{"compound": "monoclinic ordered HgGa₀.₅Al₀.₅", "space_group": "C2/m", "method": "rMS-RPBEl", "theoretical band-gap energy [eV]": 0.00}
{"compound": "rhombohedral Cl6 Li1 Na1 Sn2", "space_group": "R3", "method": "HSE06 hybrid DFT", "theoretical band-gap energy [eV]": 4.58}
{"compound": "TaNbP4", "space_group": "P1", "method": "rev-vdW-DF2", "theoretical band-gap energy [eV]": 0.00}
{"compound": "tetragonal Ga1 Ta1 Ti1 Zn1", "space_group": "I4̄m2", "system": "at the lattice parameters of ZrTiZnGa", "method": "HSE06 hybrid DFT", "theoretical band-gap energy [eV]": 0.00}
{"compound": "trigonal S4 Se2 Ti2 Zr1", "space_group": "P3m1", "system": "biaxially strained by +1% in the (0001) plane", "method": "r2SCAN+D3(BJ)", "theoretical band-gap energy [eV]": 0.16}
{"compound": "orthorhombic Cu1 La2 S5 Sb1", "space_group": "Ima2", "method": "HSE06 hybrid DFT", "theoretical band-gap energy [eV]": 2.47, "observed": "band gap = 2.06 eV"}
{"compound": "orthorhombic Br1 I1 O1 Sr2", "space_group": "Ima2", "system": "biaxially strained by -1.5% in the (100) plane", "method": "r2SCAN meta-GGA", "theoretical band-gap energy [eV]": 4.16}
{"compound": "scheelite-type LuVO4", "space_group": "I41/a", "system": "at 5 GPa", "method": "HSE12s", "theoretical band-gap energy [eV]": 4.77, "observed": "LuVO4 (I41/amd) at ambient pressure: band gap = 3.8 eV (single crystal)"}
{"compound": "NaCl-type cadmium monosulfide", "system": "-0.5% strain applied along the [111] axis", "method": "HSE06 hybrid DFT", "theoretical band-gap energy [eV]": 0.95, "observed": "unstrained CdS (hexagonal, P63mc): band gap = 2.53 eV"}
{"compound": "tetragonal sodium zinc arsenate", "space_group": "I4̄", "system": "+2% strain applied along the [100] axis", "method": "HSEsol", "theoretical band-gap energy [eV]": 4.86}
{"compound": "antimonselite (diantimony triselenide)", "system": "+2% strain applied along the [001] axis", "method": "HSE06+D3", "theoretical band-gap energy [eV]": 1.51, "observed": "unstrained Sb2Se3 (Pnma): band gap = 1.2 eV (300 K)"}
{"compound": "ZrTiTa10", "space_group": "C2/m", "method": "HSE12+SOC", "theoretical band-gap energy [eV]": 0.00}
{"compound": "orthorhombic Ta1 V5", "space_group": "Cmmm", "system": "at the lattice parameters of TaW₅", "method": "PBEsol+SOC", "theoretical band-gap energy [eV]": 0.00}
{"compound": "monoclinic Sb1 Sc4 Te4", "space_group": "C2/m", "system": "-3% strain applied along the [001] axis", "method": "HSE06 hybrid DFT", "theoretical band-gap energy [eV]": 0.00}
{"compound": "rhombohedral Ba2 La4 O7 S1", "space_group": "R3m", "system": "biaxially strained by +4.5% in the (0001) plane", "method": "BLYP", "theoretical band-gap energy [eV]": 3.33}
{"compound": "tetragonal Cu1 In1 Y1", "space_group": "I4mm", "method": "HSE12s", "theoretical band-gap energy [eV]": 0.00}
{"compound": "tetragonal ordered Sr₂Zn₀.₅Mg₀.₅", "space_group": "P4/mmm", "method": "HSE06 hybrid DFT", "theoretical band-gap energy [eV]": 0.00}
{"compound": "SrAgBi", "space_group": "I41md", "method": "DFT-LDA", "theoretical band-gap energy [eV]": 0.00}
{"compound": "MgZn2O3", "space_group": "I-4m2", "system": "at 8 GPa", "method": "SCAN", "theoretical band-gap energy [eV]": 2.02, "observed": "MgZn2O3 (alloy, P63mc): band gap = 3.99 eV (film, optical transmission)"}
{"compound": "orthorhombic Ag1 H1 S1", "space_group": "Aem2", "system": "+1.5% biaxial strain parallel to (100), zero out-of-plane strain", "method": "GW (G₀W₀@PBEsol)", "theoretical band-gap energy [eV]": 3.18}
{"compound": "rhombohedral hafnium(IV) sulfide", "space_group": "R3̄m", "system": "under an applied pressure of 1 GPa", "method": "HSE06+D3", "theoretical band-gap energy [eV]": 1.67, "observed": "HfS2 (1T layered, P-3m1) at ambient pressure: band gap = 2.0 eV"}
{"compound": "cubic Ba2 Ga1 O6 Sb1", "space_group": "Fm3̄m", "method": "evGW@r2SCAN", "theoretical band-gap energy [eV]": 2.77}
{"compound": "orthorhombic Cd2 Te3 Zn1", "space_group": "Cmc2₁", "method": "HSE06 hybrid DFT", "theoretical band-gap energy [eV]": 1.75}
{"compound": "orthorhombic Cs2 I2 K1 Na1 O1", "space_group": "Immm", "system": "+2.4% biaxial strain parallel to (001), zero out-of-plane strain", "method": "HSE06 hybrid DFT", "theoretical band-gap energy [eV]": 2.66}